Simulation summary

Crystal; Symmetry; System; measured; Functional; Remark; Result
CuHgSe2; I-42d, tetragonal; -; -; DFT-r2SCAN; -; cell volume per atom 24 Å³/atom
V2Mo2O11; R-3m, rhombohedral; -; -; a test of r²SCAN+U's magnetic order (no splitting calculated); not an altermagnet; average altermagnetic splitting ⟨ΔE⟩ from HSE06 0.000 eV
β-cadmium diphosphide; -; -; band gap = 2.02 eV (single crystal, 293 K); HSE06, with r²SCAN's spin-orbit correction; -; calculated band gap Eg in the photovoltaic cell 2.13 eV
K3AlF6; Fm-3m; -; K3AlF6 (I41/a): formation enthalpy = -3330 kJ/mol (298 K, thermochemical tables); DFT-r2SCAN; -; ΔHf -3.4 eV per atom
C36 TiCo2; P63/mmc; -; -; DFT-r2SCAN; the magnetic order is undecided; net magnetic moment μ 0.7 Bohr magnetons per atom
TiNb3N4; Pm-3m, cubic; -; -; DFT-r2SCAN; -; "shear modulus 148 GPa; Young's modulus 383 GPa"
barium platinate (BaPtO3); P63mc, hexagonal; -; -; derived from G₀W₀@HSE06; -; band gap increase from HSE06 to G0W0 0.83 eV
BaSr2(PO4)2; R-3m, rhombohedral; -; -; DFT-HSE06; -; calculated lowest direct bandgap 7.54 eV
HfTi3O8; P2/c; (010) surface; -; r²SCAN+U; -; specific surface energy 1.2 J m⁻²
HgZn3Se4; Pmn21; -; -; DFT-HSE06; -; net magnetic moment μ 0.0 Bohr magnetons per atom
TbFeO3; Pnma; -; -; DFT-HSE06; 4f levels left out; calculated energy gap 3.6 eV
CaMg3O4; Cmmm, orthorhombic; -; -; DFT-HSE06; -; calculated lowest direct bandgap 5.81 eV
(31-1) Ho3Fe2Ge4 surface; C2/m, monoclinic; -; -; DFT-r2SCAN; -; specific surface energy 1.1 J m⁻²
cadmium diarsenide (CdAs2); I4122, tetragonal; -; formation enthalpy = -17.5 kJ/mol (tetragonal, 298 K); r²SCAN+rVV10; -; ΔHf -0.1 eV per atom
Hf2Ni; I4/mcm, tetragonal; -; -; DFT-r2SCAN; -; "shear modulus 24 GPa; Young's modulus 68 GPa"
(310) Nb3P surface; I-4, tetragonal; -; -; DFT-r2SCAN; -; specific surface energy 2.3 J m⁻²